Calculated properties

## Co2YAs2 in I4/mmm, No. 139
HSE12s results
net magnetic moment: 0.60 μB/atom

## MnCo2Pb in Fm-3m, +1.5% uniaxial strain along [001]
LDA results
net magnetic moment: 1.26 μB/atom

## VLuAsO in Pmma, No. 51
B1WC results
net magnetic moment: 0.00 μB/atom

## SnMoS2Te2 in P-3m1, No. 164, lattice fixed to that of ZrSnS2Te2
HSE06 results
net magnetic moment: 0.37 μB/atom

## ReLi2Cl6 in P-31m, No. 162, lattice fixed to that of Li2ReBr6
HSE06 results
net magnetic moment: 0.33 μB/atom

## GaCoNiRu in F-43m, No. 216
r2SCAN-L results
net magnetic moment: 0.66 μB/atom

## GaAl2Mn in P63/mmc, No. 194, up-up-down-down spin configuration
r2SCAN results
net magnetic moment: 0.00 μB/atom

## Ce2S2Te in I4/mmm, No. 139
r2SCAN+SOC results
net magnetic moment: 0.39 μB/atom

## Cr2OTeI2 in Pmmn, at 1 GPa
PBEsol results
net magnetic moment: 0.99 μB/atom

## C5H10N2NiO8 in P-1, No. 2, P = 4 GPa
LDA results
net magnetic moment: 0.08 μB/atom

## MnSrO3 in R-3c, No. 167, FM ordering
LDA results
net magnetic moment: 0.60 μB/atom

## FePd2Co2 in I4mm, No. 107
AM05 results
net magnetic moment: 1.35 μB/atom

## Mg7NiO8 in P4/mmm
OFR2 results
net magnetic moment: 0.12 μB/atom

## IrCo7 in I4/mmm, No. 139
r2SCAN results
net magnetic moment: 1.76 μB/atom

## Cu5Fe in Cmmm
r2SCAN results
remark: doubtful: two programs disagree under PBEsol
net magnetic moment: 0.52 μB/atom

## Fe3MoTa4 in I4/mmm, No. 139
r2SCAN results
net magnetic moment: 0.29 μB/atom

## NiSeO4 in Cmcm, No. 63
HISS results
remark: not the ground state
net magnetic moment: 0.33 μB/atom

## VMnB6 in Cm, No. 8
r2SCAN results
net magnetic moment: 0.16 μB/atom

## V2WTaS8 in P3m1, No. 156
rVV10 results
net magnetic moment: 0.15 μB/atom

## CoSr2B2O6 in C2/m, No. 12, biaxially strained by +3% in the (001) plane
BEEF-vdW results
net magnetic moment: 0.27 μB/atom

## MnHg3Se4 in P-43m, +1% biaxial strain in the (111) plane, other dimensions held
HSEsol results
net magnetic moment: 0.62 μB/atom

## VMgO2 in C2/m, No. 12
MS-PBEl results
net magnetic moment: 0.00 μB/atom

## MnGe2 in P4/mmm, No. 123, spins antiparallel between neighbouring (100) planes
PBEsol results
net magnetic moment: 0.00 μB/atom

## Ta2Ag9Ni in P4/mmm, on the lattice of Ta2Pt9Ni
HSE06 results
remark: doubtful
net magnetic moment: 0.36 μB/atom

## GaNi6Co in P4/mmm, No. 123
HSE06 results
net magnetic moment: 0.73 μB/atom

## Sn7Fe5 in I4mm, No. 107
r2SCAN results
net magnetic moment: 1.03 μB/atom

## Ni3PtFe3Mn in Imm2, No. 44
PBEsol results
net magnetic moment: 1.53 μB/atom

## NiAu5Ir4 in P4/mmm, No. 123
r2SCAN results
net magnetic moment: 0.45 μB/atom

## Ni6UGe6 in P6/mmm, No. 191
rVV10 results
net magnetic moment: 0.19 μB/atom

## Co3Mn in P-6m2, No. 187, lattice fixed to that of WCo3
OFR2 results
net magnetic moment: 2.11 μB/atom
experiment: unstrained Co0.75Mn0.25 (alloy, Fm-3m): saturation moment per atom = 0.5 μB (magnetisation)

## Mn7Ir in Fm-3m, No. 225, +1% [001] uniaxial strain, lateral dimensions fixed
r2SCAN results
net magnetic moment: 3.50 μB/atom

## Cu3Ag4Co in P3m1, No. 156, biaxially strained by -1.5% in the (10-10) plane
LDA results
net magnetic moment: 0.21 μB/atom